First-principles data

[r²SCAN] Cr1 O8 Rb1 Ti1 V2 (Cm): maximum on-site magnetic moment = 2.32 Bohr magnetons, saturation magnetisation μ_0M_s = 0.00 T, magnetic energy difference ΔE = E_other − EFM (lowest-energy other order) = -1 meV per magnetic atom
[HSE] ferric oxide (C2/m): maximum on-site magnetic moment = 3.85 Bohr magnetons, saturation magnetisation μ_0M_s = 0.00 T, magnetic energy difference ΔE = E_other − EFM (lowest-energy other order) = -241 meV per magnetic atom; vs experiment: Fe2O3 (spinel, Fd-3m): saturation magnetisation 0.524 T (cation-deficient spinel, varies with heat treatment and atmosphere); Fe2O3 (α, corundum, R-3c): ordered moment 5 μB (for Fe, approximate, neutron diffraction)
[r2SCAN+rVV10] Fe1 H2 O4 Rh1 (R3m): maximum on-site magnetic moment = 3.87 Bohr magnetons, saturation magnetisation μ_0M_s = 0.00 T, magnetic energy difference ΔE = E_other − EFM (lowest-energy other order) = -58 meV per magnetic atom
[r²SCAN] barium gadolinium molybdenum oxide Ba6Gd2Mo3O18 (R-3) (remark: the magnetic order is undecided): maximum on-site magnetic moment = 6.80 Bohr magnetons, saturation magnetisation μ_0M_s = 0.38 T, magnetic energy difference ΔE = E_other − EFM (lowest-energy other order) = 0.0 meV per magnetic atom
[r²SCAN] vanadium manganese aluminum silicide VMn5Al2Si10 (P2): maximum on-site magnetic moment = 1.51 Bohr magnetons, saturation magnetisation μ_0M_s = 0.00 T, absolute spin polarisation at the Fermi level = 0.00 %, magnetic energy difference ΔE = E_other − EFM (lowest-energy other order) = -32 meV per magnetic atom
[r2SCANh] copper zinc platinum oxide Cu5ZnPt2O8 (Immm) (remark: the magnetic order is undecided): maximum on-site magnetic moment = 0.71 Bohr magnetons, saturation magnetisation μ_0M_s = 0.06 T, magnetic energy difference ΔE = E_other − EFM (lowest-energy other order) = -13 meV per magnetic atom
[r²SCAN] MnHg2In4Pb2 intermetallic (C2/m): maximum on-site magnetic moment = 4.23 Bohr magnetons, saturation magnetisation μ_0M_s = 0.00 T, absolute spin polarisation at the Fermi level = 0.00 %, magnetic energy difference ΔE = E_other − EFM (lowest-energy other order) = -15 meV per magnetic atom
[r²SCAN] BaMo3N6 (P-62m) (remark: the magnetic order is undecided): maximum on-site magnetic moment = 0.18 Bohr magnetons, saturation magnetisation μ_0M_s = 0.00 T, absolute spin polarisation at the Fermi level = 0.00 %, magnetic energy difference ΔE = E_other − EFM (lowest-energy other order) = -4 meV per magnetic atom
[r²SCAN] neodymium copper oxide Nd3CuO (Cmcm) (remark: 4f moments left out): maximum on-site magnetic moment = 0.03 Bohr magnetons, saturation magnetisation μ_0M_s = 0.03 T, absolute spin polarisation at the Fermi level = 2 %
[r²SCAN] cesium copper tin fluoride Cs2Cu3SnF12 (P21/c): maximum on-site magnetic moment = 0.76 Bohr magnetons, saturation magnetisation μ_0M_s = 0.00 T, magnetic energy difference ΔE = E_other − EFM (lowest-energy other order) = -33 meV per magnetic atom; vs experiment: ordered moment 0.52 μB (monoclinic low-temperature phase, for Cu, 10 K, neutron powder diffraction)
[r²SCAN] Li2HfV6N9 (P6322) (remark: the magnetic order is undecided): maximum on-site magnetic moment = 0.94 Bohr magnetons, saturation magnetisation μ_0M_s = 0.02 T, absolute spin polarisation at the Fermi level = 81 %, magnetic energy difference ΔE = E_other − EFM (lowest-energy other order) = 3 meV per magnetic atom
[r²SCAN] L10 NiPt (P4/mmm): maximum on-site magnetic moment = 0.98 Bohr magnetons, saturation magnetisation μ_0M_s = 0.57 T, absolute spin polarisation at the Fermi level = 61 %, magnetic energy difference ΔE = E_other − EFM (lowest-energy other order) = 36 meV per magnetic atom; vs experiment: Ni0.5Pt0.5 (alloy, Fm-3m): ordered moment 0.28 μB (for Ni, magnetic diffuse neutron scattering); NiPt (disordered, Fm-3m): saturation moment per atom 0.25 μB (disordered, vibrating sample magnetometer)
[r²SCAN] hexagonal perovskite Ba3CaRu2O9: maximum on-site magnetic moment = 1.41 Bohr magnetons, saturation magnetisation μ_0M_s = 0.00 T
[r²SCAN] lithium manganese cobalt antimonide LiMnCoSb (F-43m): maximum on-site magnetic moment = 3.72 Bohr magnetons, saturation magnetisation μ_0M_s = 0.85 T, absolute spin polarisation at the Fermi level = 100 %, magnetic energy difference ΔE = E_other − EFM (lowest-energy other order) = 131 meV per magnetic atom
[r2SCAN+U] Cu2 O12 Ta2 Ti2 Zn1 (Pnnn): maximum on-site magnetic moment = 0.70 Bohr magnetons, saturation magnetisation μ_0M_s = 0.00 T, magnetic energy difference ΔE = E_other − EFM (lowest-energy other order) = -5 meV per magnetic atom
[r²SCAN] La2 Ni2 O12 Pb1 Ru2 Sr1 (P1): maximum on-site magnetic moment = 1.60 Bohr magnetons, magnetic energy difference ΔE = E_other − EFM (lowest-energy other order) = -10 meV per magnetic atom